DFT-r2SCAN run on CaY3Te4 (Pm-3m) finished: atomic volume = 29.8 Å³/atom
DFT-r2SCAN run on KVWO6 (P41) finished: atomic volume = 14.7 Å³/atom
r2SCAN+rVV10 run on BaTaO2N (barium tantalum oxynitride) (Pmc2_1) finished: atomic volume = 13.9 Å³/atom
DFT-r2SCAN run on In2Se3 (indium(III) selenide) (R3m) finished: atomic volume = 28.3 Å³/atom [lab value: volume 27.25 Å³/atom (diffraction)]
DFT-r2SCAN run on PdGeS (Pbca) finished: atomic volume = 17.5 Å³/atom
DFT-PBE run on GeNbS2 (P6_3/mmc) finished: atomic volume = 19.8 Å³/atom
DFT-r2SCAN run on K7SrCuSb (P3m1) finished: atomic volume = 59.3 Å³/atom
r2SCAN+rVV10 run on ThPdBi (F-43m) finished: atomic volume = 26.7 Å³/atom
DFT-r2SCAN run on YAu7 (Fm-3m), no spin finished: atomic volume = 18.7 Å³/atom
optB86b-vdW run on HgHfCl4 (C2/c) finished: atomic volume = 30.9 Å³/atom
r2SCAN+rVV10 run on NaBePdBr5 (Pm) finished: atomic volume = 26.4 Å³/atom
r2SCAN+rVV10 run on Li3Au2I5 (C222) finished: atomic volume = 33.5 Å³/atom
DFT-r2SCAN run on RaHf4S8 (R3m) finished: atomic volume = 27.6 Å³/atom
r2SCAN+D4 run on PtHfSe2S2 (P-3m1) finished: atomic volume = 22.7 Å³/atom
DFT-r2SCAN run on Ra3Ga2N4 (Pnna) finished: atomic volume = 19.5 Å³/atom
DFT-r2SCAN run on Cu2ZnGa (Pmmn) finished: atomic volume = 12.8 Å³/atom
DFT-r2SCAN run on Pt5SiSb (P4/mmm) finished: atomic volume = 16.1 Å³/atom
DFT-r2SCAN run on calcite (calcium carbonate) finished: atomic volume = 12.3 Å³/atom [lab value: volume 12.25 Å³/atom (297 K, diffraction)]
DFT-PBE run on Sn3WO6 (R3) finished: atomic volume = 18.3 Å³/atom
DFT-PBEsol run on Li2LaAl4 (R-3m) finished: atomic volume = 19.6 Å³/atom
DFT-r2SCAN run on KBCN (Cc) finished: atomic volume = 18.2 Å³/atom
DFT-r2SCAN run on Rb2Mg(CO3)2 (R-3m) finished: atomic volume = 13.1 Å³/atom
r2SCAN+rVV10 run on KCaP (Pnma) finished: atomic volume = 28.0 Å³/atom
rev-vdW-DF2 run on AuCl (gold(I) chloride) (I4_1/amd) finished: atomic volume = 25.1 Å³/atom